Computed values

At the DFT (r2SCAN) level, RbPrO₂ in R3̄m, rhombohedral shows a formation energy E_f of the most favorable swap defect between two different elements of 2.76 eV.
According to DFT (r2SCAN), the (100) face of Sc₅C in C2/m, monoclinic has a WF of 3.31 eV.
According to r²SCAN+rVV10, the (151) face of V₅B₆ in Cmmm, orthorhombic has a surface energy per unit area of 3.81 J m-2.
According to DFT (r2SCAN), Ni2HfSb in P63/mmc has a crystal density of 11.15 g/cm^3, an E_coh of 5.09 eV atom⁻¹ and a density of states at the Fermi level of 0.66 per eV per atom.
According to DFT-PBEsol, the (10-17) surface of SrCu4As2 in R-3m has a surface energy per unit area of 0.90 J m-2.
At the RPBE level, YCu₁₁Al in C2/m, monoclinic (slab: large) (remark: −1.79 eV and −2.02 eV on other faces) shows an adsorption energy of atomic fluorine at the GGA-RPBE level of -1.742 eV.
At the DFT (r2SCAN) level, Ba₂SrUO₆ in R3̄, rhombohedral shows a crystal density of 6.63 g/cm^3, a decomposition energy (negative if stable) of 7 meV atom⁻¹ and an E_coh of 6.18 eV atom⁻¹.
At the DFT (r2SCAN) level, RhIn₃ in P4₂/mnm, tetragonal shows a volume per atom of 22.2 Å^3/atom.
At the r²SCAN+rVV10 level, zincblende MgSe shows a crystal density of 3.29 g/cm^3 and an E_coh of 3.71 eV atom⁻¹. When MgSe (phase not stated) is measured, the cohesive energy is 662 kJ/mol, or 3.43 eV per atom (heats of formation). When MgSe (rock salt, Fm-3m) is measured, the density is 4.2 g/cm³.
According to DFT (r2SCAN), NbP in I4₁md, tetragonal has a bulk modulus K of 195 GPa. In experiments on it, the bulk modulus is 207 GPa (synchrotron XRD in a diamond anvil cell).
According to r²SCAN+rVV10, Ga₃AsTeSe₂ in Cm, monoclinic has a modulus of rigidity (G) of 29 GPa and a modulus of elasticity in tension of 72 GPa.
At the DFT (r2SCAN) level, the (10-10) surface of MgTi5Ga3 in P63/mcm (remark: on the Ti2Ga side of (10−10), with the saddle 0.60 eV below the gas) shows a H₂O dissociation barrier starting from the gas-phase molecule at the r2SCAN level of 0.00 eV.
According to DFT (r2SCAN), Ho2Tl3 in P4/m has a modulus of rigidity (G) of 31 GPa and a modulus of elasticity in tension of 79 GPa.
According to r²SCAN+rVV10, AgIn₅Te₈ in P4̄2m, tetragonal has a bulk modulus K of 29 GPa.
According to r²SCAN+rVV10, SrPrCuSe₃ in Pnma, orthorhombic has a volume per atom of 25.7 Å^3/atom.
According to derived from HSE06, and from the study of self-trapping (r²SCAN, with the carrier's self-interaction removed), with any spin-orbit correction, corundum-type Mg4Ta2O9 in P-3c1 has a calculated conduction band minimum relative to the small hole polaron level, with any spin-orbit correction to Eg of 3.64 eV.
At the r²SCAN+rVV10 level, ordered MgSnSb₀.₅P₁.₅ in C2, monoclinic shows an E_form of -0.33 eV atom⁻¹.
According to DFT (r2SCAN), the (001) surface of ε-Cu3Sn in Pmmn has a non-dissociative CO₂ adsorption energy with the r2SCAN functional of -0.09 eV.
At the hybrid DFT (HSE06) level, Cu₂SiTe₂Se in Cmc2₁, orthorhombic shows a calculated min. direct gap of 1.21 eV.
At the hybrid DFT (HSE06) level, TlAg₂AlTe₄ in I4̄, tetragonal shows a calculated energy gap of 0.91 eV.
According to RPBE, DyMgPd in P-62m has an adsorption energy of atomic carbon at the GGA-RPBE level of 2.06 eV and a DFT-RPBE ΔΔE_ads(C − O) of 5.18 eV.
At the DFT (r2SCAN) level, beta-Nb2N in P-31m shows a crystal density of 8.21 g/cm^3, a decomposition energy (negative if stable) of -106 meV atom⁻¹, an E_coh of 6.94 eV atom⁻¹ and a density of states at the Fermi level of 0.37 per eV per atom. Experimentally, Nb2N (hexagonal close-packed, P63/mmc) has a density of 8.31 g/cm³.
According to DFT (r2SCAN), AgIrF₆ in R3̄, rhombohedral has a largest local moment of 0.80 μ_B and a μ0M of 0.00 T.
According to r²SCAN+rVV10, RbTiSe₂ in R3̄m, rhombohedral has a modulus of rigidity (G) of 30 GPa and a modulus of elasticity in tension of 75 GPa.